Simulation summary

- AgIn in C2/m, +1.5% biaxial strain in the (001) plane: GGA-PBEsol (remark: without LO-TO splitting) highest Γ-point phonon frequency 161 cm^-1
- MnCoAs in P4/nmm: MACE-MPA-0 (machine-learned potential) isotropic shear modulus μ (Hill approximation) 52.55 GPa, Young's modulus E in the Hill approximation 137.3 GPa, C11 178.3 GPa, C12 56.79 GPa, C13 92.06 GPa, C33 258.9 GPa
- RuCo3Si8 in Cmmm: MACE-MPA-0 (machine-learned potential) isotropic shear modulus μ (Hill approximation) 35.50 GPa, Young's modulus E in the Hill approximation 99.69 GPa
- Cu$_{2}$AgSn in Fm-3m: rSCAN near-Fermi-level density of states (DOS, window half-width ≈ 0.2 eV) 0.208 states/eV per atom, ⟨v$_{F}$⟩ 12.88 10⁵ m/s
- Sr2HfTiO6 in Fm-3m, +1.6% biaxial strain in the (001) plane: PET-MAD-S 1.6 (machine-learned potential) strain energy 7.501 meV atom⁻¹, mean biaxial stress (tension positive) 5.648 GPa
- HgZnSn2O6 in R3: optB88-vdW effective mass of electrons 0.12 m₀
- CsBiF6 in R-3, +1.8% shear strain between [1-100] and [0001]: PBEsol+D3 theoretical electronic band gap 2.4 eV
- Cs$_{2}$Pb$_{2}$Cl$_{3}$Br$_{3}$ in Cm, +1.6% biaxial strain in the (100) plane: GGA-PBEsol theoretical electronic band gap 1.7 eV; vs observed: unstrained CsPbBr1.5Cl1.5 (alloy, Pnma): band gap 2.72 eV
- ordered Zr$_{0.5}$Ti$_{0.5}$O$_{2}$ in P-4m2, at 6 GPa: GW (G0W0@LDA) theoretical electronic band gap 3.9 eV; vs observed: Zr0.5Ti0.5O2 (alloy, Pbcn) at ambient pressure: band gap 3.65 eV (diffuse reflectance at room temperature)
- CdGeH$_{3}$F$_{3}$ in Pmmm: SevenNet-l3i5 (machine-learned potential) frequency of the lowest Γ-point optical mode (negative values denote imaginary frequencies) -450.0 cm^-1
- ordered InP$_{0.5}$Sb$_{0.5}$ in R3m: r²SCAN volume 30 Å³/atom
- Ti2CrN3 in Immm: GGA-PBE volume 9 Å³/atom